Simulation summary

compound & space group & system & functional & remark & result & measured \\
\hline
orthorhombic Ga2SiO4 & Pna2_1 & - & r²SCAN & - & density 3.72 g/cm³; energy above competing phases 141 meV/atom; cohesive energy 5.27 eV/atom & - \\
orthorhombic HgBe2Te3 & Imm2 & H_{i} center & r2SCAN+rVV10, against HSE06's band edges & - & defect's donor level, below the conduction-band bottom 1.29 eV; defect's acceptor level, above the valence-band top 0.61 eV; defect's deepest level, from the nearer band edge 0.61 eV; formation energy of interstitial H⁺ at the valence-band top 1.31 eV & - \\
cubic ZrFe4P12 & Im-3 & - & r²SCAN & - & net magnetic moment 0.00 μB/atom & - \\
BiNi2ScO6 & R3 & - & HSE & - & theoretical band gap 2.32 eV & - \\
Nb4RuPt3 & I4/mmm & - & r²SCAN & - & volume 16.0 Å³/atom & - \\
hexagonal KLaO2 & P6_3/mmc & - & the RPA on the volume (on r2SCAN's orbitals) & - & volume by the RPA 18.62 Å³ per atom & KLaO2 (R-3m): volume 18.49 Å³/atom (diffraction) \\
tetragonal Hg3BeS4 & I-42m & - & r²SCAN & - & shear modulus 22 GPa; Young's modulus 60 GPa & - \\
tetragonal Ac6AgS5 & P4/mmm & - & r2SCAN+rVV10 & - & density 7.72 g/cm³; cohesive energy 5.41 eV/atom; states at Fermi level 0.444 per eV per atom & - \\
(110) cubic Zn7Be24SiTe32 surface & P-43m & - & r²SCAN & - & surface energy 0.31 J/m2 & - \\
trigonal Sc9Zr4Re23 & P31m & - & r²SCAN & - & shear modulus 73 GPa; Young's modulus 198 GPa & - \\
CuH2S4 & C2/m & (201) surface & r2SCAN+rVV10 & - & work function 5.20 eV & - \\
(100) rock-salt ZrC surface & Fm-3m & - & LDA & - & surface energy 1.96 J/m2 & ZrC (Fm-3m): mean surface energy 0.9 J/m² \\
(100) orthorhombic Pd4SnSb3 surface & Imm2 & - & r²SCAN & - & surface energy 0.88 J/m2 & - \\
tetragonal Ca2BN2H & P4/nmm & - & r²SCAN & - & density 2.53 g/cm³; energy above competing phases 98 meV/atom; cohesive energy 4.82 eV/atom & Ca2BN2H (orthorhombic, Pnma): density 2.365 g/cm³ (calculated from X-ray cell) \\
triclinic CsK3Sn2Cl8 & P1 & - & r2SCAN+rVV10 & - & density 3.05 g/cm³; energy above competing phases 16 meV/atom; cohesive energy 3.35 eV/atom & - \\
tetragonal CdZn2BeTe4 & I-42m & - & r2SCAN+rVV10 & - & density 5.65 g/cm³; energy above competing phases 9 meV/atom; cohesive energy 2.81 eV/atom & - \\
BaPtGe & P213 & - & r²SCAN & - & shear modulus 25 GPa; Young's modulus 67 GPa & - \\
hexagonal CaNi4O8 & P6_3/mmc & - & r2SCAN+U+rVV10 & - & bulk modulus 110 GPa & - \\
(010) orthorhombic NdNb3O9 surface & Pna2_1 & - & r²SCAN & - & surface energy 0.94 J/m2 & - \\
tetragonal Be4PaN4 & P4/nbm & - & r²SCAN & - & volume 9.1 Å³/atom & - \\
orthorhombic NdCuO3 & Pnma & - & r2SCAN+U & 4f moments left out & net magnetic moment 0.00 μB/atom & - \\
cubic Cu4Al & P2_13 & - & r²SCAN & - & bulk modulus 146 GPa & - \\
monoclinic RhVO4 & P2/c & - & r2SCAN+U & - & density 6.10 g/cm³; energy above competing phases 34 meV/atom; states at Fermi level 0.06 per eV per atom & - \\
(0001) hexagonal W2N3 surface & P6_3/mmc & - & r²SCAN & - & work function 7.16 eV & - \\
(100) cubic CoSbSe surface & P2_13 & - & r²SCAN & - & adsorption energy of whole H2 in r2SCAN -0.47 eV & - \\
orthorhombic GeSe & Pca2_1 & - & r2SCAN+D4 & - & density 5.11 g/cm³; energy above competing phases 35 meV/atom & GeSe (orthorhombic, Pnma): density 5.6 g/cm³ (298 K) \\
rhombohedral ZnSn(BO3)2 & R-3 & - & r²SCAN & - & volume 9.6 Å³/atom & - \\
(10-2) monoclinic Ba4Sr4Ca4H5F19 surface & C2 & - & r²SCAN & - & surface energy 0.58 J/m2 & - \\
orthorhombic Sc3HfB6 & Amm2 & - & r²SCAN & - & density 5.58 g/cm³; energy above competing phases 75 meV/atom; cohesive energy 6.36 eV/atom; states at Fermi level 0.27 per eV per atom & - \\
rhombohedral Ge2SeS & R3m & - & r2SCAN+rVV10 & - & net magnetic moment 0.00 μB/atom & - \\
orthorhombic CsHf3Ta2B12 & Pbcm & - & r²SCAN & - & surface energy of the lowest termination of the easiest face 0.10 J/m² & - \\
(105) ThCr2Si2-type SrCo2Si2 surface & - & no spin & r²SCAN & - & work function 2.93 eV & - \\